[DFT-PBEsol] orthorhombic NaPSSe2 (No. 71) (remark: without LO-TO splitting): highest-frequency Γ mode without LO–TO splitting = 513 cm^-1
[DFT-HSE06] RbLiWO4 (I-4), on the lattice of CsLiWO4: calculated energy gap = 6.05 eV
[SOGGA] tetragonal Cs2SeI4 (No. 139), under biaxial strain of +1.2% in the (001) plane: calculated energy gap = 1.54 eV
[HISS] monoclinic Ti2Mo2N3 (titanium molybdenum nitride) (No. 12): density of states within about 0.2 eV of the Fermi energy = 0.331 states/eV per atom
[DFT-r2SCAN] γ′-Ni3Al (Pm-3m), +2.4% biaxial strain in the (110) plane: density of states within about 0.2 eV of the Fermi energy = 0.577 states/eV per atom, average v_F = 3.056 10⁵ m/s, spin polarisation in the vicinity of the Fermi level = -62.24 %, largest local magnetic moment (spin contribution) = 0.362 μB, ΔE vs. the undeformed cell = 15.78 meV atom⁻¹, ⟨σ_∥⟩ (tension positive) = 9.200 GPa [expt.: unstrained Ni3Al (cubic Cu3Au type (L1_2), Pm-3m): ordered moment 0.075 μB (for Ni, magnetisation)]
[DFT-r2SCAN] orthorhombic Al3BP2As2 (No. 25): hole effective mass (harmonic mean over directions) = 0.318 m0, G_H = 56.63 GPa, Hill-averaged Young's modulus = 141.3 GPa, polycrystalline Poisson's ratio ν (Hill average) = 0.247, empirically predicted hardness H_V = 8.551 GPa
[DFT-r2SCAN] tetragonal Pt-Cu compound Pt3Cu (No. 139): density of states within about 0.2 eV of the Fermi energy = 1.200 states/eV per atom, average v_F = 2.706 10⁵ m/s, intraband plasma frequency ω_p (isotropic average) = 5.017 eV, basal-plane Drude plasma energy ħω_p = 5.271 eV, ħω_p,c = 4.465 eV, direction-averaged ρλ = 7.697 10⁻¹⁶ Ω m²
[PBEsol+D3(BJ)+SOC] cubic Mg3PCl3 (No. 221) (remark: doubtful): hole effective mass (harmonic mean over directions) = 0.655 m0
[PET-OMat-S (machine-learned potential)] tetragonal Ca-Y-Pt compound CaYPt2 (No. 123): lowest q = 0 optical phonon frequency ν_opt (minus sign if imaginary) = 67.58 cm^-1
[DFT-PBEsol] orthorhombic GaSc2AlN4 (gallium scandium aluminum nitride) (No. 47): shear sound speed (polycrystalline) = 5.621 km/s, elastic Debye temperature θ_D = 853.9 K
[DFT (LDA)] rhombohedral V2Se3 (vanadium selenide) (No. 167) (remark: not the ground state; doubtful: it includes the strain energy of another functional's geometry): formation enthalpy = -0.70 eV atom⁻¹
[DFT-HSE06] NiPdP (P-62m): calculated energy gap = 0.00 eV